First-principles data

With DFT (r2SCAN), we obtain for SnGeSSe (R3m) (+3% biaxial strain in the (0001) plane) an atomic volume of 24.9 A^3/atom.

Calculations on TaZrCrMo3 (R3m) with AM05 yield an atomic volume of 16.3 A^3/atom.

With DFT-PBEsol, we obtain for SnSiO4 (Cmmm) (+2% uniaxial strain along [001]) an atomic volume of 10.0 A^3/atom.

Calculations on La2Y2PSbBi2 (P2/m) (-2.4% biaxial strain in the (100) plane) with PET-MAD-S 1.6 (machine-learned potential) yield an atomic volume of 30.7 A^3/atom.

With hybrid DFT (HSE06), we obtain for CsK4ClI4 (Immm) a computed energy gap of 4.78 eV.

Calculations on Ba4MgSn (P4/mmm) with DFT-PBEsol yield a formation energy per atom of -0.27 eV/atom.

With mBEEF, we obtain for RbInBr6 (P1) (remark: doubtful) an effective mass of electrons of 2.44 m_0.

With DFT (r2SCAN), we obtain for Al3As2Sb (I-4m2) (+0.75% biaxial strain in the (110) plane) a computed energy gap of 1.43 eV.

With AM05, we obtain for Y2MnFe3Al4C2 (Fmmm) (remark: doubtful: it includes the strain energy of another functional's geometry) an energy of mixing ΔE_mix (reference states: YMn2Al2C and YFe2Al2C, both in space group P4/mmm) of 1.359 meV/atom.

With hybrid DFT (HSE06), we obtain for Ga2AlN3 (I-4m2) (-1.6% uniaxial strain along [110]) a computed minimum direct energy gap of 3.732 eV. Experimentally, Ga2AlN3 (alloy, P63mc) has a band gap of 4.09 eV (film, photoluminescence peak).

With DFT-PBEsol, we obtain for MgHg2Zn3Te6 (P3m1) (-2.4% uniaxial strain along [0001]) an elastic strain energy of 3.824 meV/atom and an applied uniaxial stress (σ > 0 for tension) of -1.631 GPa.

With AFQMC, we obtain for MgCdO2 (R3m) a cohesive energy Ec of 4.051 eV/atom.